Experiment gives unstrained SrS (Fm-3m) a volume of 27.27 Å³/atom (diffraction). When B1 strontium monosulfide (uniaxially strained by +2% along [001]) is calculated with LAK, the mean atomic volume is 28.4 Å^3/atom. We ran r2SCAN on WGeSi [#107] and found that its electronic density of states near the Fermi level (within about 0.2 eV) is 0.102 states/eV per atom. We ran PBE on cubic barium metatitanate (-0.8% biaxial strain parallel to (001)) and found that its strain energy per atom is 1.971 meV atom⁻¹ and its average in-plane normal stress (+ tensile, − compressive) is -2.606 GPa. We ran PW91 on In3NAs2 [#44] (+3% biaxial strain parallel to (001)) and found that its strain energy per atom is 9.858 meV atom⁻¹ and its average in-plane normal stress (+ tensile, − compressive) is 2.157 GPa. When CaMnNiP2 [#119] is calculated with PBEsol, the formation energy per atom is -0.87 eV atom⁻¹. When BeHgS2 [#123] is calculated with PBE, the density ρ is 6.364 g/cc, the average nearest-neighbour interatomic distance is 2.570 Å, the length of lattice vector a is 3.728 Å, the length of lattice vector c is 5.140 Å and the average of the 6 shortest interatomic distances from the Be site is 2.614 Å. When SnZr2WSe8 [#156] is calculated with GFN1-xTB (tight binding) (remark: doubtful: it relaxed to a cell whose proportions differ from the given one's by over 8%), the electronic density of states near the Fermi level (within about 0.4 eV) is 0.476 states/eV per atom. We ran PBE on ZrNbO4 [P21/m] (remark: doubtful) and found that its electronic density of states near the Fermi level (within about 0.4 eV) is 0.546 states/eV per atom.